First-principles data

According to PBE, Ce2Co3Ni (space group R-3m) has a volume of 14.9 Å³/atom. According to r2SCAN, GaGe2O5 (space group C2) has a volume of 16.9 Å³/atom. At the r2SCAN level, RbPt3Hg4Bi (space group P6/mmm) shows a volume of 23.7 Å³/atom. According to PBE, Ca2CrF6 (space group Imma) has a volume of 14.3 Å³/atom. According to r2SCAN, HfIr3B2 (space group P6/mmm) has a volume of 12.8 Å³/atom. At the r²SCAN+rVV10 level, Ba2BiAt (space group I41/amd) shows a volume of 46.8 Å³/atom. According to PBE, K3(BH4)H2 (space group P3m1) has a volume of 17.2 Å³/atom. At the PBE level, Cs5Au2Bi (space group R-3m) shows a volume of 57.3 Å³/atom. According to r²SCAN+U, LiMnF3 (space group P6322) has a volume of 10.8 Å³/atom. At the PBE level, β-Mn2V2O7 shows a volume of 12.6 Å³/atom. As measured, Mn2V2O7 (C2/m) has a volume of 12.85 Å³/atom (diffraction). At the HSE06 level, Li2SrGeO4 (space group Ama2) shows a volume of 12.0 Å³/atom. At the r²SCAN+rVV10 level, Cs2TiS3 (space group Cmcm) shows a volume of 30.6 Å³/atom.